At the PET-OMAD-S (machine-learned potential) level, MgAg2Cu (space group I4/mmm) shows a V/N of 15.6 A^3/atom. According to PBEsol, Ni2AuGa (space group Fm-3m) has a V/N of 12.8 A^3/atom. According to HSE06, Sr2PtPd3 (space group R-3m) ((10-10)-plane biaxial strain: -1.6%) has a V/N of 19.9 A^3/atom. At the HSE06 level, FeCu2Ga4 (space group I4/mmm) shows a V/N of 14.1 A^3/atom. At the r2SCAN+D3(BJ)-ATM level, Nb2Te (space group P4/nmm) shows a V/N of 21.6 A^3/atom. According to r2SCAN-L, TaTiN (space group P31m) has a V/N of 12.8 A^3/atom. At the PBEsol level, BaSn2Te3 (space group P-3m1) shows a V/N of 34.7 A^3/atom. According to r²SCAN, ZrSnO4 (space group I4_1md) has a V/N of 12.5 A^3/atom. At the HSE06 level, IrPS (space group P2_13) (uniaxially strained by +3.6% along [001]) shows a V/N of 15.3 A^3/atom. According to PET-MAD-S 1.6 (machine-learned potential), indium vanadate (space group I4_1/amd) has a V/N of 12.2 A^3/atom. In the lab, InVO4 (Cmcm) shows a volume of 13.53 Å³/atom (diffraction). According to r²SCAN, LaPtIrGe2 (space group I-4m2) has a V/N of 18.9 A^3/atom. At the HISS level, TiTaRu2 (space group Cmcm) shows a V/N of 14.8 A^3/atom. At the PET-OMat-S (machine-learned potential) level, ordered In0.8Al0.2Sb (space group I-4m2) shows a V/N of 35.2 A^3/atom. According to r²SCAN, Ca4Zn2SbAsBi2 (space group Cm) has a V/N of 27.6 A^3/atom. At the HSE06 level, SrTaNO2 (space group P4mm) shows a V/N of 13.5 A^3/atom. According to PET-MAD-S 1.6 (machine-learned potential), V4ReCu3As4 (space group I4mm) has a V/N of 14.3 A^3/atom. At the r2SCAN+D3(BJ) level, HfSnSe2Te2 (space group P-3m1) (-3.6% uniaxial strain along [0001]) shows a V/N of 27.6 A^3/atom. According to HSE06, Ti2Pt2NiCuAl2 (space group P-4m2) has a V/N of 14.1 A^3/atom. At the PBEsol level, InGa2Al3As6 (space group P3m1) ((0001)-plane biaxial strain: +4.5%) shows a V/N of 25.3 A^3/atom. At the PET-OMAD-S (machine-learned potential) level, CdSn3Se4 (space group Pm-3m) shows a V/N of 25.3 A^3/atom. At the HSE06 level, Co2Zn2Ge (space group P-3m1) (uniaxially strained by -1.6% along [11-20]) shows a V/N of 13.2 A^3/atom. According to PBEsol, ordered Ge0.25Si0.75 (space group Pmma) has a V/N of 20.6 A^3/atom. According to PBEsol, V2Ni2PtPd (space group Pmm2) has a V/N of 12.6 A^3/atom. At the AM05 level, ZnInNO (space group Pmc2_1) shows a V/N of 13.8 A^3/atom.